DFT results

According to DFT (PBEsol), Hf2NbSb (P4/mmm) has a volume of 20 Å³ per atom.
According to r2SCAN meta-GGA, MgHfNiZn (F4̄3m, No. 216) (remark: without LO-TO splitting) has a top optical phonon of 286 cm⁻¹.
At the r2SCAN meta-GGA level, SbSeO (I4/mmm, No. 139) (fixed SbSO cell) shows a lowest optical phonon at the zone centre (negative if imaginary) of -66.29 cm⁻¹.
According to MGGAC, K4SiGeP4 (I222) (+2% uniaxial strain along [001], other dimensions held) has a computed band gap of 1.8 eV.
At the PET-OMAD-S (machine-learned potential) level, TiIrGe (P6₃/mmc, No. 194) (remark: without LO-TO splitting) shows a top optical phonon of 294 cm⁻¹.
According to HSE06 hybrid DFT, Ti₂Ta₅Mo (I4/mmm, No. 139) has a lowest optical phonon at the zone centre (negative if imaginary) of -124.3 cm⁻¹.
At the SevenNet-l3i5 (machine-learned potential) level, CsBiF₄ (P4/mmm, No. 123) (remark: without LO-TO splitting) shows a top optical phonon of 366 cm⁻¹.
According to SevenNet-0 (machine-learned potential), CsRbAu₂O₄ (Amm2, No. 38) (pressurized to 1 GPa) (remark: without LO-TO splitting) has a top optical phonon of 551 cm⁻¹.
At the HSE06+D3(BJ) level, titanium nitride bromide (TiNBr) (R3̄m, No. 166) (under uniaxial strain of -3% in the [112̄0] direction) shows a computed band gap of 1.3 eV.
At the r2SCAN+rVV10 level, palladium silicide (Pd₂Si) (Fm3̄m, No. 225) shows a bulk modulus of 181 GPa.
According to r2SCAN meta-GGA, HfSn3O8 (Pm) has a volume of 14 Å³ per atom.
According to DFT (PBEsol), Al₃Ga₂Sb₂As₃ (Cm, No. 8) (remark: doubtful) has a mean electronic relative permittivity of 12.34 and a long-wavelength refractive index (mean over directions) of 3.512.
According to rev-vdW-DF2, CdI2-type hafnium diselenide (under uniaxial strain of +2% in the [0001] direction) has a computed smallest direct gap of 1.444 eV. As measured, unstrained HfSe2 (1T, P-3m1) has a smallest direct gap of 2.02 eV (reflectivity).
According to DFT (PBEsol), Hf₂Ge (I4/mcm, No. 140) ((001) biaxial strain, ε = -3%) has a density of states within about 0.2 eV of the Fermi level of 0.508 states/eV per atom, an energy relative to the unstrained cell of 33.60 meV/atom and a mean in-plane stress, positive in tension of -9.195 GPa.
At the BLYP level, HfSiC2 (Pmc21) (-2.4% biaxial strain in the (001) plane) shows a volume of 13 Å³ per atom.
At the DFT (PBEsol) level, zinc oxide (ZnO) (P6₃mc, No. 186) ((112̄0) biaxial strain, ε = +0.5%) shows a lowest optical phonon at the zone centre (negative if imaginary) of 29.80 cm⁻¹.